Simulation summary

compound  space group  system  lab value  method  result
YNb2Os3  P4/mmm  -  -  r2SCAN meta-GGA  maximum on-site magnetic moment 0.23 μ_B; Js 0.00 T; magnitude of the spin polarisation of the Fermi-level density of states 0.0 %; energy change from FM to the most stable non-FM ordering -11 meV per magnetic atom
BGGSe  P1  -  BaGa2GeSe6 (R3): band gap = 2.38 eV  HSE06 hybrid DFT  computed E_gap 2.78 eV
Au3AsSe3  R3c  compare: mixture  -  LDA against the same mixture  energy above the competing phase assemblage in the local-density approximation 60 meV atom⁻¹
Nb2MoB2  Cmmm  -  -  DFT (PBE)  average volume per atom 12.4 Å3/atom